Simulation summary

| crystal | space group | experiment | theory | volume [Å³/atom] |
|---|---|---|---|---|
| RbPN2 | Cmce | - | DFT-r2SCAN | 15 |
| akimotoite (MgSiO3) | R-3 | volume = 8.75 Å³/atom (diffraction) | DFT-r2SCAN | 9 |
| PbGeF₆ | R-3 | - | r²SCAN+rVV10 | 12 |
| CsAu₂Bi₂ | I4/mmm | - | DFT-PBE | 33 |